{"formula": "Ge5 Se1 Sn1 Te5", "sg": "Cm", "case": "+3% [001] uniaxial strain", "xc": "DFT (r2SCAN)", "lattice constant c [Å]": 7.487}
{"formula": "Cd3 S1 Te2", "sg": "Imm2", "case": "-3% (001) biaxial strain", "xc": "DFT (r2SCAN)", "remark": "doubtful", "hole mass (harmonic mean over directions) [m_e]": 0.225}
{"formula": "As1 H1 Sr1", "sg": "R3m", "xc": "B1WC", "onset of strong absorption (10 per μm) [eV]": 2.671, "reflectance at 589 nm [%]": 22.00, "refractive index at 589 nm": 2.767, "extinction coefficient at 589 nm": 0.000, "refractive index at 193 nm": 2.366, "extinction coefficient at 193 nm": 1.483}
{"formula": "wurtzite ZnSe", "sg": "P63mc", "case": "-0.75% uniaxial strain along [1-100]", "xc": "optB88-vdW", "volume [Å³/atom]": 23.4, "experiment": "unstrained ZnSe (P63mc): volume = 22.39 Å³/atom (diffraction)"}